Calculated properties

* WRu4NiAl2 in R-3m, +2.4% biaxial strain in the (10-10) plane: HSE06 cell volume per atom 14 Å3/atom
* PbSb2O6 in P-31m: SevenNet-l3i5 (machine-learned potential) cell volume per atom 15 Å3/atom [experiment: volume 14.54 Å³/atom (diffraction)]
* BaMg2Si2O7 in C2/c, [100] axis strained uniaxially by +2%: PET-OMAD-S (machine-learned potential) cell volume per atom 13 Å3/atom [experiment: unstrained BaMg2Si2O7 (C2/c): volume 13.19 Å³/atom (diffraction)]
* PdZrF6 in R-3, pressure: 1.5 GPa: PBEsol cell volume per atom 14 Å3/atom
* C2H7NS in Cc: PET-OMat-S+D3(BJ) (machine-learned potential) cell volume per atom 9 Å3/atom [experiment: volume 9.54 Å³/atom (193 K, diffraction)]
* VP4 in C2/c, +1.5% biaxial strain in the (100) plane: PET-MAD-S 1.6 (machine-learned potential) cell volume per atom 16 Å3/atom
* Nb4P5 in I4/m: PBEsol cell volume per atom 17 Å3/atom
* Ca2Au4Zn3Ga in P-4m2, [110] axis strained uniaxially by -1.5%: PBEsol cell volume per atom 19 Å3/atom